[GGA-PBEsol] Sc2HfS4 [Cmmm, #65]: calculated E_g = 0.00 eV
[r2SCAN meta-GGA] Li3Nb2VO6 [Cmcm], (001) surface (remark: may be polar): specific surface energy = 2.34 J/m2
[r2SCAN meta-GGA] FeB [Pccn, #56]: total magnetic moment per atom = 0.95 Bohr magnetons per atom [experimental value: FeB (Pnma): net moment = 0.55 μB/atom (from magnetic isotherms, on a polycrystal)]
[vdW-DF3-opt2] SnGeSe2 [Pmc21]: enthalpy of formation = -0.35 eV per atom